Calculated properties

* YCu2 [Imma]: DFT (PBEsol) V/N 17.1 A^3/atom [experimental value: volume 18.07 Å³/atom (diffraction)]
* zircon-type HfSiO4: DFT (PBE) V/N 11.0 A^3/atom [experimental value: volume 10.73 Å³/atom (diffraction)]
* Fe2SrAs2 [I4/mmm, No. 139]: SevenNet-0 (machine-learned potential) V/N 18.4 A^3/atom [experimental value: volume 19.04 Å³/atom (diffraction)]
* Ti2CaPbO6 [I-42m, No. 121]: r2SCAN meta-GGA V/N 11.8 A^3/atom
* Na2BrF [P4/mmm, No. 123]: PET-MAD-S 1.6 (machine-learned potential) V/N 20.5 A^3/atom
* Hg3B2O6 [R-3c, No. 167]: PET-OMAD-S+D3(BJ) (machine-learned potential) V/N 13.1 A^3/atom [experimental value: volume 13.55 Å³/atom (293 K, diffraction)]
* SnSi5C6 [Pm, No. 6]: PET-MAD-S 1.6 (machine-learned potential) V/N 11.2 A^3/atom
* Ga4AsSb3 [Cm, No. 8]: r2SCAN meta-GGA V/N 27.3 A^3/atom
* Zn4Mg2S3Te3 [Cm, No. 8]: PET-OMAD-S (machine-learned potential) V/N 24.8 A^3/atom
* Ru2PSb [Pmn21]: DFT (PBE) V/N 15.9 A^3/atom
* Al2NiCo [Cmcm, No. 63]: DFT (PBE) V/N 11.9 A^3/atom
* Bi2O2Se [I4/mmm]: DFT-LDA V/N 17.8 A^3/atom [experimental value: volume 18.49 Å³/atom (diffraction)]
* beta-HgS: PET-MAD-S 1.6 (machine-learned potential) V/N 26.1 A^3/atom [experimental value: volume 25.05 Å³/atom (diffraction)]
* CuSn2CaO4 [P4mm, No. 99]: PBE+D3(BJ) V/N 14.7 A^3/atom
* Ba4Cl5F3 [Pm, No. 6]: SevenNet-0 (machine-learned potential) V/N 26.7 A^3/atom
* IrRuO4 [P-421m, No. 113]: r2SCAN meta-GGA V/N 10.6 A^3/atom
* KI [Fm-3m]: MACE-MPA-0 (machine-learned potential) V/N 46.1 A^3/atom [experimental value: volume 44.09 Å³/atom (diffraction)]
* Cd2ZnMgO4 [Amm2, No. 38]: SevenNet-l3i5 (machine-learned potential) V/N 14.5 A^3/atom
* orthorhombic PtSi [Pnma]: PET-OMat-S (machine-learned potential) V/N 15.3 A^3/atom [experimental value: volume 14.79 Å³/atom (diffraction)]
* In4Ga4Sb3AsBi4 [R3m]: PET-OMAD-S (machine-learned potential) V/N 32.4 A^3/atom
* Sb3GaSe2S2Te2 [Cm, No. 8]: r2SCAN+D3(BJ) V/N 27.3 A^3/atom
* SnGeTe2 [C2/m]: DFT (PBEsol) V/N 28.2 A^3/atom
* InSc2YN4 [I-4m2, No. 119]: PET-OMAD-S (machine-learned potential) V/N 12.3 A^3/atom
* H4NF [P63mc]: r2SCAN+D3(BJ) V/N 10.0 A^3/atom [experimental value: volume 10.17 Å³/atom (diffraction)]